With PBE, we obtain for ScIn4GaN6 (space group P3m1) (+1.5% biaxial strain in the (0001) plane) a calculated bandgap of 0.5 eV.
Calculations on TiSnNbS6 (space group P3m1) with LDA yield a calculated bandgap of 0.0 eV.
Calculations on tetragonal Al10Ni3Rh2 (space group #123) (+1.5% equibiaxial strain in (001)) with r²SCAN yield a calculated bandgap of 0.0 eV.
Calculations on monoclinic ZrSi5N8 (space group #6) (lattice parameters set to GeSi5N8 values) with PBEsol yield a calculated bandgap of 2.9 eV.
With PBE, we obtain for tetragonal PtZrSi (space group #93) (ε = +1% along [100], all other strain components zero) a calculated bandgap of 0.0 eV.
With AM05, we obtain for Zr3Co2Ni2Si5 (space group Pmm2) (on the lattice of Ti3Co2Ni2Si5) a calculated bandgap of 0.0 eV.
Calculations on a two-dimensional crystal of GaSe (uniaxial strain ε_xx = -0.5%, x ∥ shortest lattice vector) with HSE06@PBE yield a calculated bandgap of 2.6 eV.
Calculations on orthorhombic Al2In2As3P (space group #38) with PBE yield a calculated bandgap of 0.7 eV.
As measured, SnO (P4/nmm) has a band gap of 0.7 eV (indirect, optical absorption). With PBE+D3(BJ), we obtain for orthorhombic SnO (space group #36) a calculated bandgap of 1.2 eV.
Experimentally, PbO (α-PbO litharge, tetragonal, P4/nmm) has a band gap of 1.92 eV. With r2SCAN0, we obtain for orthorhombic PbO (space group #31) a calculated bandgap of 3.6 eV.
As measured, unstrained Ag2ZnGeS4 (phase not stated) has a band gap of 2.5 eV (powder). With AM05, we obtain for Ag2ZnGeS4 (space group I-4) (-0.75% biaxial strain in the (001) plane) a calculated bandgap of 1.0 eV.
In the lab, CdZn3Se4 (alloy, F-43m) shows a band gap of 2.46 eV (film, 15 K, photoluminescence). Calculations on CdZn3Se4 (space group P3m1) with GW (G0W0 from PBEsol) yield a calculated bandgap of 1.7 eV.
As measured, MoO3 (orthorhombic alpha-MoO3, Pnma) has a band gap of 3.2 eV. With LDA (VWN), we obtain for MoO3 (space group Cmcm) a calculated bandgap of 0.0 eV.
With PBE, we obtain for 2H-TaS2 a calculated bandgap of 0.0 eV.
In experiments on unstrained CsPbBr1.5Cl1.5 (alloy, Pnma), the band gap is 2.6 eV (diffuse reflectance). Calculations on tetragonal Pb2Cs2Cl3Br3 (space group #115) (-1% equibiaxial strain in (001)) with HSE06@PBE yield a calculated bandgap of 2.1 eV.
Calculations on a sheet of HfVS4 with HSE06 yield a calculated bandgap of 0.0 eV.
Calculations on GeZn2O3 (space group Cm) with HSE06@PBE yield a calculated bandgap of 2.4 eV.
Calculations on BaSc2HfO6 (space group P4/mmm) (on the lattice of BaAl2HfO6) with r²SCAN yield a calculated bandgap of 1.8 eV.
With LDA, we obtain for Fe2Co5 (space group I4/mmm) (-1.5% biaxial strain in the (001) plane) (remark: doubtful) a calculated bandgap of 0.0 eV.
With PW91, we obtain for ZrTi3O8 (space group P-4m2) a calculated bandgap of 2.1 eV.
Calculations on ScNbSi2 (space group Pmn21) (+2.4% biaxial strain in the (010) plane, other dimensions held) with BLYP yield a calculated bandgap of 0.0 eV.
Measurements on In5P3As2 (alloy, F-43m) find a band gap of 0.93 eV (film, 4 K, photoluminescence). Calculations on In5P3As2 (space group Cm) (-0.5% uniaxial strain along [001]) with PBEsol (remark: doubtful: the gap is so narrow that the bands may be crossed or inverted) yield a calculated bandgap of 0.1 eV.
Calculations on tetragonal Co6WTa (space group #123) (-1.2% equibiaxial strain in (001)) with PBE yield a calculated bandgap of 0.0 eV.
With GW (G0W0 from PBE), we obtain for orthorhombic Ti2SiGeO8 (space group #44) a calculated bandgap of 3.1 eV.
When SnHgCu2Se4 (I-42m) is measured, the band gap is 0.17 eV (tetragonal). Calculations on stannite-type SnHgCu2Se4 with HSE06 yield a calculated bandgap of 0.3 eV.
With PBEsol, we obtain for monoclinic WHfO5 (space group #6) a calculated bandgap of 0.3 eV.
Measurements on GaSb (phase not stated) find a band gap of 0.7 eV (direct, Γ15v-Γ1c transition). Calculations on GaSb (space group I-4m2) with optB88-vdW yield a calculated bandgap of 0.0 eV.
When WSSe (P3m1) is measured, the optical gap is 1.9 eV (film, 1 layer, 0 K, photoluminescence). Calculations on 2H-WSSe with HSEsol yield a calculated bandgap of 1.3 eV.
Experimentally, GaAl3O6 (alloy, R-3c) has a band gap of 7.88 eV (film, XPS energy-loss onset). Calculations on GaAl3O6 (space group R3) (+6.75% shear strain between [1-100] and [11-20]) with PBE yield a calculated bandgap of 4.4 eV.
Experimentally, unstrained AlSb (F-43m) has a band gap of 1.6 eV (300 K). With GW (G0W0 from PBE), we obtain for zinc blende AlSb (under uniaxial strain of +1% in the [111] direction) (remark: doubtful: the k-points may have missed a band edge, or a crossing of bands) a calculated bandgap of 1.7 eV.
As measured, Zn2MgO3 (alloy, P63mc) has a band gap of 3.99 eV (film, optical transmission). Calculations on orthorhombic Zn2MgO3 (space group #25) with HSE06@PBE yield a calculated bandgap of 3.0 eV.
When CdTe (P63mc) is measured, the band gap is 1.47 eV (film, UV-Vis absorption). Calculations on wurtzite CdTe (space group #186) (+1% equibiaxial strain in (0001)) with PBE0@PBE yield a calculated bandgap of 2.2 eV.